formula & space group & system & method & remark & result & measured \\
\hline
tetragonal ordered AlAs$_{0.5}$Sb$_{0.5}$ & P$\bar{4}$m2 & (001)-plane biaxial strain: +3% & DFT (PBEsol) & - & calculated energy gap 0.5 eV & - \\
orthorhombic ordered Mg$_{0.75}$Zn$_{0.25}$O & Imm2 & ε_[100] = +1%, uniaxial & DFT (PBEsol) & - & electron band mass 0.30 m₀ & - \\
ZnGeI4 & - & sheet & GLLB-SC & - & calculated minimum direct band gap 2.796 eV & - \\
orthorhombic SnZnCdO$_{4}$ & Pmma & (001)-plane biaxial strain: -0.8% & DFT (PBE) & - & electron band mass 0.15 m₀ & - \\
PbGePBi & R3m & - & AM05 & doubtful: it includes the strain energy of another functional's geometry & formation energy per atom 0.4 eV atom⁻¹ & - \\
monoclinic VNbO$_{5}$ & Cm & (001) biaxial strain, ε$_{∥}$ = -3.6%, ε$_{⊥}$ = 0 & DFT (PBE) & doubtful & directional harmonic mean hole mass ⟨1/m$_{h}$*⟩⁻¹ 1.981 m₀ & - \\
trigonal AlBN$_{2}$ & P3m1 & under uniaxial strain of +2.4% in the [0001] direction, other dimensions fixed & DFT (PBE) & - & calculated minimum direct band gap 4.691 eV & - \\
rhombohedral Sc$_{2}$YAlO$_{6}$ & R32 & - & DFT (PBE) & - & directional harmonic mean hole mass ⟨1/m$_{h}$*⟩⁻¹ 0.795 m₀ & - \\
ZrVN2 & P-3m1 & -3% biaxial strain in the (0001) plane & DFT-LDA & - & calculated energy gap 0.0 eV & - \\
marcasite-type ruthenium diarsenide & Pnnm & ε_[010] = +0.5%, uniaxial & DFT (PBEsol) & - & lowest Γ-point phonon frequency excluding acoustic modes (imaginary reported as negative) 128.8 1/cm & - \\
cubic FeCr$_{2}$S$_{4}$ (iron chromium sulfide) & Fd$\bar{3}$m & ε_[110] = -1.2%, uniaxial & DFT (PBEsol) & - & mean density of states in a window of roughly ±0.4 eV centred on E$_{F}$ 0.524 states/eV per atom; spin polarisation near the Fermi level 77.02 %; maximum site-projected spin moment 2.639 μ_B; energy relative to the unstrained structure 0.753 meV atom⁻¹; uniaxial stress (tension positive) -1.237 GPa & FeCr2S4 (Fd-3m): ordered moment 4.2 μB (for Fe, at 4.2 K, by neutron diffraction, on a powder) \\
rhombohedral ordered In$_{0.5}$Ga$_{0.5}$Se & R3m & - & PBE+D3(BJ) & without LO-TO splitting & highest-frequency Γ mode without LO–TO splitting 268 1/cm & - \\